Simulation summary

## MgTi0.25Ge0.75O3 [R-3], random alloy
hybrid DFT (HSE06) results
calculated band gap with spin-orbit coupling: 5.42 eV

## In0.25Ga0.75Se [P63/mmc], random alloy
hybrid DFT (HSE06) results
calculated band gap with spin-orbit coupling: 1.64 eV
calculated gap bowing: 0.30 eV

## Sn0.5Ge0.5S [Pnma, #62], random-alloy phase
hybrid DFT (HSE06) results
calculated band gap with spin-orbit coupling: 1.47 eV
calculated least direct gap: 1.91 eV
calculated gap bowing: 0.25 eV

## MgSe0.111S0.889 [F-43m], random alloy
hybrid DFT (HSE06) results
calculated band gap with spin-orbit coupling: 4.28 eV
calculated gap bowing: 1.35 eV
bowing with spin-orbit coupling: 1.58 eV

## Cd0.514Hg0.486Te [F-43m, #216], random-alloy phase
hybrid DFT (HSE06) results
calculated band gap with spin-orbit coupling: 0.47 eV
calculated gap bowing: 0.13 eV

## SrCu0.767Ag0.233SF [P4/nmm, #129], random-alloy phase
hybrid DFT (HSE06) results
calculated band gap with spin-orbit coupling: 2.65 eV
calculated gap bowing: 0.42 eV

## Sn0.25Ge0.75S [Pnma, #62], random-alloy phase
hybrid DFT (HSE06) results
calculated band gap with spin-orbit coupling: 1.65 eV
calculated least direct gap: 1.79 eV
calculated gap bowing: 0.35 eV
lab value: Ge0.75Sn0.25S (Pnma): band gap = 1.4 eV (nanostructure, diffuse reflectance), smallest direct gap = 1.43 eV (nanostructure, diffuse reflectance)

## Cu2ZnSiSe3S [Pmn2_1, #31], random-alloy phase
hybrid DFT (HSE06) results
calculated band gap with spin-orbit coupling: 1.89 eV
calculated gap bowing: 0.14 eV

## HgS0.381Te0.619 [P3221], random alloy
hybrid DFT (HSE06) results
calculated band gap with spin-orbit coupling: 1.31 eV
calculated least direct gap: 1.48 eV
calculated gap bowing: 0.50 eV

## Y0.5Sb1.5S3 [Pnma, #62], random-alloy phase
hybrid DFT (HSE06) results
calculated band gap with spin-orbit coupling: 2.07 eV

## Sc0.5Y1.5Si2O7 [C2/m, #12], random-alloy phase
hybrid DFT (HSE06) results
calculated band gap with spin-orbit coupling: 6.53 eV

## Sc2Te1.5Se1.5 [Fddd, #70], random-alloy phase
hybrid DFT (HSE06) results
calculated band gap with spin-orbit coupling: 0.62 eV
calculated least direct gap: 0.87 eV
calculated gap bowing: 0.54 eV